DFT results

## Ga2ScAsS3 [Cm]
DFT (LDA) results
cell volume per atom: 23.2 A^3/atom

## PtAg$_5$ [No. 65]
SevenNet-l3i5 (machine-learned potential) results
incompressibility: 115 GPa

## SC16 GaAs [Pa-3], +3% uniaxial strain along [001], other dimensions held
hybrid DFT (HSE06) results
calculated E$_g$: 0.00 eV
expt.: unstrained GaAs (zincblende, F-43m): band gap = 1.43 eV

## Zn$_3$V$_2$O$_8$ [No. 2], under an applied pressure of 10 GPa
DFT (r2SCAN) results
calculated minimum vertical band gap: 2.567 eV
expt.: Zn3V2O8 (Cmce) at ambient pressure: band gap = 2.96 eV (powder, UV-vis absorption edge with integrating sphere)

## SrMg$_5$P$_4$ [No. 164]
PET-OMat-S+D3(BJ) (machine-learned potential) results
Voigt–Reuss–Hill shear modulus: 36.16 GPa
VRH Young's modulus: 91.00 GPa
elastic constant C$_{11}$: 113.7 GPa
elastic constant C$_{12}$: 51.08 GPa
elastic constant C$_{13}$: 33.57 GPa
elastic constant C$_{33}$: 103.9 GPa

## NiSi [P63/mmc]
DFT (r2SCAN) results
density of states within about 0.2 eV of the Fermi energy: 0.402 states/eV per atom
average Fermi velocity: 7.711 10⁵ m/s

## LaCo2Si [R-3m]
MACE-MPA-0 (machine-learned potential) results
Voigt–Reuss–Hill shear modulus: 34.91 GPa
VRH Young's modulus: 91.74 GPa
elastic constant C$_{11}$: 170.9 GPa
elastic constant C$_{12}$: 50.62 GPa
elastic constant C$_{13}$: 46.45 GPa
elastic constant C$_{33}$: 121.5 GPa

## TiIn$_3$ [No. 139]
DFT (LDA) results
remark: without LO-TO splitting
highest Γ-point phonon frequency: 200 cm⁻¹

## MgTaAu$_2$ [No. 123]
LAK results
cell volume per atom: 18.0 A^3/atom

## Mg$_2$SSe [No. 156]
GLLB-SC results
calculated E$_g$: 5.39 eV

## ScHOSe [No. 11]
MACE-MPA-0+D3(BJ) (machine-learned potential) results
ΔE$_f$: -2.01 eV atom⁻¹

## NiCuTe [No. 216]
SevenNet-l3i5 (machine-learned potential) results
minimum optical phonon frequency ω$_{min}$ at the Γ point (imaginary modes negative): 99.82 cm⁻¹

## In$_3$Al$_2$As$_3$Sb$_2$ [No. 160], (10$\bar{1}$0) in-plane biaxial strain of -1.5%
HSE12s+SOC results
cell volume per atom: 28.1 A^3/atom

## AlB7P8 [P3m1]
SCAN results
electron effective mass: 0.33 m0

## Ta [No. 229], (111) in-plane biaxial strain of -1.5%
DFT (LDA) results
cell volume per atom: 16.9 A^3/atom
expt.: unstrained Ta (Im-3m): volume = 18.01 Å³/atom (diffraction)

## Mg$_3$CdZn$_4$S$_8$ [No. 156]
DFT (PBEsol) results
long-wavelength index of refraction (isotropic average): 2.312

## CdHg3TeSSe2 [Amm2]
r2SCAN+rVV10+SOC results
calculated E$_g$: 0.00 eV

## ZnIn$_2$SiN$_4$ [No. 121]
DFT (r2SCAN) results
remark: without LO-TO splitting
highest Γ-point phonon frequency: 782 cm⁻¹

## ZnSeF [No. 5], (001) in-plane biaxial strain of +2.4%
r2SCAN+D3(BJ)-ATM results
calculated minimum vertical band gap: 1.869 eV

## MgCd$_4$S$_5$ [No. 160]
optB88-vdW results
remark: doubtful: it includes the strain energy of another functional's geometry
ΔE$_f$: -0.95 eV atom⁻¹

## Ba$_5$Ga [No. 123]
MACE-MPA-0 (machine-learned potential) results
cell volume per atom: 52.9 A^3/atom

## 4H-Ag [No. 194], (0001) in-plane biaxial strain of +2%
DFT (PBEsol) results
cell volume per atom: 17.1 A^3/atom
expt.: unstrained Ag (P63/mmc): volume = 18.04 Å³/atom (diffraction)

## RhCu$_5$ [No. 123]
HSEsol results
remark: without LO-TO splitting
highest Γ-point phonon frequency: 256 cm⁻¹

## 2H-SiC, -4.5% uniaxial deformation along [0001]
SevenNet-0 (machine-learned potential) results
strain energy E$_s$: 24.99 meV atom⁻¹
σ (uniaxial, tension positive): -16.59 GPa

## MgHg$_3$ZnTe$_5$ [No. 160]
r2SCAN+SOC results
cell volume per atom: 33.6 A^3/atom

## La$_2$PdAgGe$_2$ [No. 187]
r2SCAN+SOC results
density of states within about 0.2 eV of the Fermi energy: 0.513 states/eV per atom

## BaSrMg$_2$ [No. 123]
HSEsol results
polycrystalline longitudinal elastic wave velocity v$_l$: 3.481 km s⁻¹
aggregate shear-wave velocity V$_S$: 2.091 km s⁻¹
elastic-constant Debye temperature T$_D$: 204.2 K

## SrSnO$_3$ [No. 63]
hybrid DFT (HSE06) results
remark: without LO-TO splitting
highest Γ-point phonon frequency: 689 cm⁻¹

## In$_5$NP$_2$As$_2$ [No. 160], (0001) in-plane biaxial strain of -0.8%
hybrid DFT (HSE06) results
calculated E$_g$: 0.00 eV

## Ru2AlGe [P4/mmm]
LAK results
calculated E$_g$: 0.00 eV

## GaAl$_4$N$_2$P$_3$ [No. 119], (001) in-plane biaxial strain of -1.6%
hybrid DFT (HSE06) results
cell volume per atom: 15.5 A^3/atom

## CaNiSi [No. 129]
PET-OMat-S (machine-learned potential) results
minimum optical phonon frequency ω$_{min}$ at the Γ point (imaginary modes negative): 80.68 cm⁻¹